{"compound": "La3Li2Sn2", "space_group": "Immm", "system": "+1.2% biaxial strain in the (001) plane", "method": "PBEsol", "density of states within about 0.2 eV of the Fermi level [states/eV per atom]": 1.022, "energy relative to the unstrained cell [meV/atom]": 1.445, "mean in-plane stress, positive in tension [GPa]": 0.753}
{"compound": "orthorhombic Pd₂B", "space_group": "Pnnm", "system": "-0.8% strain applied along the [010] axis", "method": "r2SCAN", "volume [Å³/atom]": 12.7, "lab value": "unstrained Pd2B (Pnnm): volume = 12.47 Å³/atom (diffraction)"}